HfMoP2 (space group Imm2)
functional: DFT-PBE
cell volume per atom: 16.2 Å³ per atom

BaRuO2S (space group P4/mmm)
functional: MACE-MPA-0 (machine-learned potential)
cell volume per atom: 16.9 Å³ per atom

LaI3 (space group P63/m)
functional: DFT-PBEsol
cell volume per atom: 38.0 Å³ per atom

MnCo3P4O16 (space group Pm)
functional: PBE+U
cell volume per atom: 11.7 Å³ per atom

SiGe (space group C2/c), external pressure of 1 GPa
functional: DFT-PBE
cell volume per atom: 21.8 Å³ per atom

Ba2SrTi3O9 (space group Pmm2)
functional: DFT-r2SCAN
cell volume per atom: 12.6 Å³ per atom

BiTe (space group P-3m1)
functional: GFN1-xTB (tight binding)
cell volume per atom: 30.9 Å³ per atom
observed: volume 33.89 Å³/atom (diffraction)

Eu2PtGa10 (space group I4/mmm)
functional: PBE+U
cell volume per atom: 20.5 Å³ per atom

NbVO4 (space group Cmmm), +0.75% uniaxial deformation along [001]
functional: DFT-PBEsol
cell volume per atom: 10.8 Å³ per atom

Bi4Sb (space group I4/mmm)
functional: DFT-PBE
cell volume per atom: 30.8 Å³ per atom

SiO2 (space group C2221)
functional: BKS (force field)
cell volume per atom: 14.8 Å³ per atom
observed: volume 15.08 Å³/atom (diffraction)

Al2NP (space group R3m), +0.75% biaxial strain in the (0001) plane
functional: CHGNet 0.3.0 (machine-learned potential)
remark: doubtful: it relaxed to a cell whose proportions differ from the given one's by over 8%
cell volume per atom: 15.3 Å³ per atom

LaPb2TaO6 (space group C2/m), biaxially strained by -2.4% in the (001) plane
functional: MACE-MPA-0 (machine-learned potential)
cell volume per atom: 15.6 Å³ per atom

Si2CO6 (space group C222)
functional: DFT-PBE
cell volume per atom: 11.8 Å³ per atom

In2GaAlSb4 (space group Pm)
functional: DFT-PBE
cell volume per atom: 33.2 Å³ per atom

HfNb3O8 (space group Pmmm), biaxially strained by +1.6% in the (001) plane
functional: DFT-PBEsol
cell volume per atom: 12.2 Å³ per atom

Mn2InAsO6 (space group Cmcm)
functional: PBE+U
cell volume per atom: 15.2 Å³ per atom

In5Sc3N8 (space group Cmm2), biaxially strained by -0.75% in the (010) plane
functional: CHGNet 0.3.0+D3(BJ) (machine-learned potential)
cell volume per atom: 15.2 Å³ per atom

Sr3In3Si2TaO14 (space group P321)
functional: DFT-r2SCAN
cell volume per atom: 14.4 Å³ per atom

GeO2 (space group Fm-3m)
functional: rigid-ion Morse (force field)
cell volume per atom: 8.9 Å³ per atom
observed: GeO2 (P42/mnm): volume 9.20 Å³/atom (diffraction)

MnCoPb (space group F-43m)
functional: MACE-MPA-0 (machine-learned potential)
cell volume per atom: 20.2 Å³ per atom

HgPbO3 (space group R32), biaxially strained by +1% in the (0001) plane
functional: DFT-PBEsol
cell volume per atom: 15.0 Å³ per atom

tetragonal BaTiO3 (space group P4mm), -4.5% uniaxial deformation along [001]
functional: DFT-PBE
cell volume per atom: 13.2 Å³ per atom
observed: unstrained BaTiO3 (P4mm): volume 12.86 Å³/atom (diffraction)

2H-NbS2, external pressure of 8 GPa
functional: rev-vdW-DF2
cell volume per atom: 17.3 Å³ per atom

CdI2-type SnSe2, +1.5% uniaxial deformation along [1-100]
functional: MACE-MPA-0+D3(BJ) (machine-learned potential)
cell volume per atom: 25.9 Å³ per atom
observed: unstrained SnSe2 (P-3m1): volume 25.64 Å³/atom (diffraction)

Ga4Al2P3As3 (space group Cm), +1% uniaxial deformation along [010]
functional: PET-OMat-S (machine-learned potential)
cell volume per atom: 22.4 Å³ per atom

gamma′-Fe3PdN, biaxially strained by +1.5% in the (001) plane
functional: MACE-MPA-0 (machine-learned potential)
cell volume per atom: 11.5 Å³ per atom

HfPtSi (space group F-43m)
functional: DFT-PBE
cell volume per atom: 18.9 Å³ per atom
observed: HfPtSi (Pnma): volume 15.91 Å³/atom (diffraction)

WO3 (space group Cmcm)
functional: PBE+D3(BJ)
cell volume per atom: 16.3 Å³ per atom
observed: WO3 (P21/c): volume 13.24 Å³/atom (diffraction)

AlB2N3 (space group Fmm2)
functional: rVV10
cell volume per atom: 10.4 Å³ per atom

La2CoO4 (space group I4/mmm), biaxially strained by +2% in the (001) plane
functional: SevenNet-l3i5 (machine-learned potential)
cell volume per atom: 14.2 Å³ per atom
observed: unstrained La2CoO4 (Cmce): volume 13.50 Å³/atom (diffraction)

2H-WSSe
functional: GFN1-xTB (tight binding)
cell volume per atom: 17.8 Å³ per atom